crystal; symmetry; system; functional; remark; calculated bandgap energy [eV]; expt.
W2MoCo3; Pmm2; +2.4% biaxial strain in the (010) plane; vdW-DF3-opt1; -; 0.0; -
CTe2; P4_2/mnm; -; HLE16; -; 1.5; -
Sn3GeO8; Pmmm; ε_biax = -1% in the (010) plane; HSE06@PBE; -; 2.8; -
CI3F; Pnma; P = 1.5 GPa; r²SCAN0; -; 3.6; -
LaOs2Ge2; I4/mmm; keeping the PuOs2Ge2 lattice; hybrid DFT (HSE06); -; 0.0; -
Co4AgRu5; P4/mmm; uniaxial [100] strain of -1%; hybrid DFT (HSE06); -; 0.0; -
FeCu2Pt2Pd4; Imm2; -; mBEEF; -; 0.0; -
Pd3ZnO6; Cmmm; -; CAM-B3LYP; doubtful; 4.0; -
Pb2RuTaO6; P4/mmm; -; hybrid DFT (HSE06); -; 0.0; -
Na2InBS4; I-4; -; DFT (PBEsol); -; 2.5; -
Ba2SrI6; P-62m; -; WC; -; 2.8; -
PdNi3B2; Fmm2; uniaxial [100] strain of -1%; DFT (r2SCAN); -; 0.0; -
Co4NiCu5; Cm; -; DFT (PBEsol); -; 0.0; -
Ag2TeCl6; R-3; R-3-ordered, unlike-pair fraction 67%; HSE12s; -; 3.5; -
CsRbZn2SbP; P-3m1; -; hybrid DFT (HSE06); -; 0.4; -
Cu3AsS4; Pmn2_1; -; HSEsol; -; 0.9; band gap = 1.24 eV